Simulation summary

Calculations on a 2D sheet of ZrSn₃S₇Se with HSE03 yield a calculated smallest direct gap of 1.208 eV.
Experiment gives Ga4PAs3 (alloy, F-43m) a band gap of 1.72 eV (film, photoluminescence). Calculations on Ga₄PAs₃ (R3m, rhombohedral) (+1% biaxial strain in the (0001) plane) with PBE0 yield a calculated smallest direct gap of 1.701 eV.
Calculations on a 2D sheet of tin zinc sulfide SnZnS₂ with PBE0@PBE yield a calculated smallest direct gap of 3.557 eV.
Calculations on K2NaCl3 (P-3m1) (+1.5% biaxial strain in the (0001) plane, other dimensions held) with GW (G₀W₀@LDA) yield a calculated smallest direct gap of 7.936 eV.
With r2SCAN, we obtain for the indium aluminum nitride In₂AlN₃ (P3m1, trigonal) a calculated smallest direct gap of 0.540 eV.
Calculations on GeBiSb₃S₇ (P3m1, trigonal) with HSE06@PBE yield a calculated smallest direct gap of 0.799 eV.
Calculations on the magnesium zinc oxide Mg₃ZnO₄ (Cmmm, orthorhombic) with HSE06@PBE yield a calculated smallest direct gap of 5.076 eV.
With LDA, we obtain for BrF3 (Cmc21) (+1% uniaxial strain along [001]) a calculated smallest direct gap of 2.275 eV.
In experiments on ZrO2 (tetragonal, P42/nmc), the smallest direct gap is 5.87 eV (film, nanostructure, 5 nm layers in Al2O3 nanolaminate, Al2O3 absorption subtracted, optical transmission and reflection). Calculations on tetragonal ZrO₂ (+1% uniaxial strain along [100]) with revPBE yield a calculated smallest direct gap of 4.141 eV.
In experiments on unstrained LaCuOSe (P4/nmm), the band gap is 2.8 eV (powder, diffuse reflectance absorption edge). Calculations on LaCuOSe (P4/nmm, tetragonal) (on the lattice of LaCuOTe) with PBE+D3 yield a calculated smallest direct gap of 0.899 eV.
Calculations on Mo2SeTe3 (P3m1) (-0.75% biaxial strain in the (0001) plane) with PBE+D3(BJ) yield a calculated smallest direct gap of 0.990 eV.
With PBE0, we obtain for the hafnium titanium oxide HfTiO₄ (Pmmm, orthorhombic) (+2.25% shear strain between [001] and [100]) a calculated smallest direct gap of 4.128 eV.
Calculations on InAlB2N4 (Pm) (+3% biaxial strain in the (010) plane) with GLLB-SC yield a calculated smallest direct gap of 1.202 eV.
Calculations on Cs5NaSe3 (P-62m) with PBE yield a calculated smallest direct gap of 1.180 eV.
Calculations on the indium aluminum antimonide InAl₅Sb₆ (P31m, trigonal) (+1.2% biaxial strain in the (10-10) plane) with PBE yield a calculated smallest direct gap of 0.703 eV.
When CdZn3Se4 (alloy, F-43m) is measured, the band gap is 2.46 eV (film, 15 K, photoluminescence). Calculations on the cadmium zinc selenide CdZn₃Se₄ (Pmm2, orthorhombic) (+3.6% biaxial strain in the (100) plane) with HSE06@PBE yield a calculated smallest direct gap of 1.345 eV.
With HSE06@PBE, we obtain for Al₂PAs (R3m, rhombohedral) (+0.5% biaxial strain in the (0001) plane) a calculated smallest direct gap of 2.946 eV.
Measurements on GaAl3N4 (alloy, P63mc) find a band gap of 5.2 eV (film, doped, 295 K, photoluminescence). Calculations on GaAl3N4 (P3m1) (-0.8% uniaxial strain along [0001]) with HSE06@PBE yield a calculated smallest direct gap of 4.792 eV.
Calculations on orthorhombic ZnCl₂ with vdW-DF-cx yield a calculated smallest direct gap of 4.481 eV.
With PBEsol, we obtain for the hafnium titanium oxide Hf₃TiO₈ (Immm, orthorhombic) (+3% uniaxial strain along [100]) a calculated smallest direct gap of 2.474 eV.
In the lab, AlP (phase not stated) shows a smallest direct gap of 3.62 eV (77 K). Calculations on wurtzite AlP (P6₃mc, hexagonal) with GW (G₀W₀@PBE) yield a calculated smallest direct gap of 3.295 eV.
When BiOCl (P4/nmm) at ambient pressure is measured, the smallest direct gap is 3.5 eV (298 K, optical absorption). Calculations on tetragonal BiOCl (at 2 GPa) with HSE06@PBE yield a calculated smallest direct gap of 4.102 eV.
Measurements on unstrained SiC (3C, F-43m) find a smallest direct gap of 6.0 eV (298 K). Calculations on 2H-SiC (P6₃mc, hexagonal) (-2% uniaxial strain along [1-100]) with GW (G₀W₀@LDA) yield a calculated smallest direct gap of 4.974 eV.
With HSE06, we obtain for InBNP (R3m, rhombohedral) a calculated smallest direct gap of 0.886 eV.
Calculations on RbLaHfZrO₆ (Cm, monoclinic) with PBE yield a calculated smallest direct gap of 3.539 eV.
Calculations on Y₂Al₃BN₆ (P3m1, trigonal) (on the lattice of Sc2Al3BN6) with GLLB-SC yield a calculated smallest direct gap of 3.385 eV.
Calculations on GaAl₆PAs₆ (Cm, monoclinic) with AM05 yield a calculated smallest direct gap of 1.725 eV.
Calculations on the gallium aluminum antimonide GaAlSb₂ (R3m, rhombohedral) with HSE06@PBE yield a calculated smallest direct gap of 0.618 eV.
Calculations on pyrargyrite Ag₃SbS₃ (R3c, rhombohedral) (-2.4% biaxial strain in the (0001) plane) with HSE06@PBE yield a calculated smallest direct gap of 1.670 eV.
When Mg0.25Zn0.75O (alloy, wurtzite, P63mc) is measured, the band gap is 3.8 eV (film, 300 K, optical absorption). With PBE0@PBE, we obtain for MgZn3O4 (Cm) (+3% biaxial strain in the (001) plane) a calculated smallest direct gap of 3.508 eV.
In experiments on PbHfO3 (perovskite, Pbam), the band gap is 3.4 eV (optical measurement). Calculations on the lead hafnium oxide PbHfO₃ (I4/m, tetragonal) with PBEsol yield a calculated smallest direct gap of 2.323 eV.
Calculations on Na₂GeO₃ (Cmc2₁, orthorhombic) (+0.75% biaxial strain in the (001) plane) with PBE yield a calculated smallest direct gap of 3.084 eV.